First-principles data

compound & symmetry & case & measured & functional & remark & result \\
\hline
intermetallic Cu2Al5 & No. 166 & In_{Al} (next to 12 Al), 1-in-35 replacement & - & DFT-r2SCAN & - & density of states N(E) averaged over approximately EF ± 0.4 eV 0.330 states/eV per atom \\
intermetallic YNbSn & No. 129 & (1 0 0)-oriented surface, 10.4 Å thick layer & - & DFT-PBEsol & - & work function 3.71 eV \\
chromium molybdenum fluoride (CrMoF6) & No. 148 & - & - & DFT-r2SCAN & - & calculated width of the largest electronic gap close to EF 1.671 eV; calculated HOMO-LUMO gap 1.671 eV \\
barium lanthanum rhodium oxide (Ba2LaRhO6) & No. 225 & - & - & DFT-PBEsol & without LO-TO splitting & highest-frequency Γ mode without LO–TO splitting 737 1/cm \\
intermetallic NbRu5 & No. 65 & (1 0 0)-oriented surface, 3.8 Å thick layer & - & vdW-DF3-opt1 & - & calculated energy band gap 0.00 eV \\
Mg5YPt & Cmcm & Ni substituting for Pt, 1 in 6 & - & DFT-HSE06 & - & substitution energy E_sub 2.15 eV \\
wolframite-type gallium tantalate & No. 13 & (0 0 1)-oriented surface, 12.4 Å thick layer & bulk GaTaO4 (P2/c): band gap 4.61 eV (powder, diffuse reflectance) & DFT-r2SCAN & - & calculated energy band gap 3.50 eV \\
potassium indium bromide (K3In2Br5) & No. 139 & (1 1 0)-oriented surface, 9.8 Å thick layer & - & DFT-HSE06 & - & valence band maximum below the vacuum level 5.06 eV \\
lanthanum copper silicide (La2Cu3Si) & No. 194 & (10-10)-oriented surface, 14.3 Å thick layer & - & vdW-DF-cx & - & density of states N(E) averaged over approximately EF ± 0.2 eV 0.626 states/eV per atom \\
BeAs2 & C2/c & Li substituting for Be (site 1 of 2), 6.25% Li & - & DFT-r2SCAN & - & cell parameter a 10.69 Å; unit-cell parameter b 10.73 Å; c lattice constant 8.414 Å; mean dopant–neighbour distance over the 4 closest atoms 2.369 Å; atomic volume change ΔΩ/Ω0 0.948 % \\
Au3Ag & I4/mmm & (100) surface, 4.1 Å film & - & DFT-r2SCAN & - & surface energy γ 1.09 J/m² \\
La2AgSi3 & P-6m2 & - & - & MACE-MPA-0 (machine-learned potential) & - & G_Hill 40.49 GPa; Hill Young's modulus EH 102.9 GPa; single-crystal elastic constant C11 135.8 GPa; single-crystal elastic constant C12 64.01 GPa; single-crystal elastic constant C13 41.41 GPa; single-crystal elastic constant C33 113.9 GPa \\
intermetallic TiCo6Sn6 & No. 191 & (10-11)-oriented surface, 4.0 Å thick layer & - & DFT-PBEsol & - & density of states N(E) averaged over approximately EF ± 0.2 eV 1.259 states/eV per atom; spin polarization near EF -27.00 %; largest local spin magnetic moment μ_spin 1.426 μB \\
Ta2V2CN3 & No. 156 & (11-20)-oriented surface, 7.8 Å thick layer & - & DFT-PBEsol & - & density of states N(E) averaged over approximately EF ± 0.2 eV 0.641 states/eV per atom \\
Heusler FeCo2Ga & - & Hf_{Ga}, 25% Hf doping & - & DFT-PBEsol & - & density of states N(E) averaged over approximately EF ± 0.4 eV 0.623 states/eV per atom; spin polarization near EF -37.99 %; net spin magnetisation per cell 20.25 μB; largest local spin magnetic moment μ_spin 2.830 μB \\
intermetallic ScPdGa4 & No. 11 & - & - & DFT-r2SCAN & - & density of states N(E) averaged over approximately EF ± 0.4 eV 0.271 states/eV per atom \\
Ni6GeTe2 & No. 107 & S_{Te} (8-fold site), 1-in-8 replacement & - & DFT-r2SCAN & - & cell parameter a 3.658 Å; c lattice constant 18.98 Å; mean dopant–neighbour distance over the 8 closest atoms 2.377 Å; atomic volume change ΔΩ/Ω0 -1.808 % \\
LuH2O2Cl & No. 11 & (0 1 0)-oriented surface, 5.2 Å thick layer & - & DFT-r2SCAN & - & calculated minimum direct energy gap 4.959 eV \\
CdAs2 & P41212 & (001) surface, 15.5 Å film & - & DFT (LDA) & doubtful: it includes the strain energy of another functional's geometry & surface energy γ 0.46 J/m² \\
Sc4PS4 & No. 87 & (1 1 0)-oriented surface, 5.8 Å thick layer & - & DFT (LDA) & doubtful: it includes the strain energy of another functional's geometry & surface energy γ 1.38 J/m² \\
ScInTe2 & - & (10-10) film, about 11 Å thick (on the ordered crystal's own axes), with Ag for the outermost In & - & DFT-PBEsol & - & work function 3.94 eV \\
Ca2VN3 & Cmc21 & neutral V interstitial, 36-atom cell & - & DFT-PBEsol & - & calculated width of the largest electronic gap close to EF 0.907 eV; calculated HOMO-LUMO gap 0.116 eV \\
Ir3InB & R-3m & Mg substituting for In, 1 in 7 & - & DFT-HSE06 & - & density of states N(E) averaged over approximately EF ± 0.4 eV 0.304 states/eV per atom \\
TaZn8 & I4/mmm & (110) surface, 11.6 Å film & - & r2SCAN+rVV10+SOC & - & density of states N(E) averaged over approximately EF ± 0.2 eV 0.337 states/eV per atom \\